Simulation summary

formula & symmetry & system & theory & remark & highest optical phonon frequency at Γ [1/cm] & experimental value \\
\hline
OsAsSb & Pmn2$_{1}$ & - & GGA-PBEsol & without LO-TO splitting & 289 & - \\
Li2CdCl2Br2 & Cmmm & - & PET-MAD-S 1.6 (machine-learned potential) & without LO-TO splitting & 296 & - \\
W3N2 & R-3m & - & SevenNet-0 (machine-learned potential) & without LO-TO splitting & 630 & - \\
tetragonal potassium azide & - & - & GGA-PBEsol & without LO-TO splitting & 2099 & highest zone-centre phonon = 2002 cm⁻¹ (infrared) \\
SbAlSe$_{3}$ & R3m & - & optB86b-vdW & without LO-TO splitting & 317 & - \\
LiMgIrSn & F-43m & - & GGA-PBEsol & without LO-TO splitting & 364 & - \\
Al$_{3}$B$_{2}$As$_{5}$ & R3m & (10$\bar{1}$0) biaxial strain, ε$_{∥}$ = +2.4%, ε$_{⊥}$ = 0 & GGA-PBEsol & without LO-TO splitting & 622 & - \\
K3NaS2 & P-4m2 & - & GGA-PBEsol & without LO-TO splitting & 203 & - \\